Benchmark for C4H16B2N2 (P-1)

Volume
- calculated, r2SCAN+rVV10: 7.55 Å³/atom
- experiment: 8.20 Å³/atom (103 K, diffraction)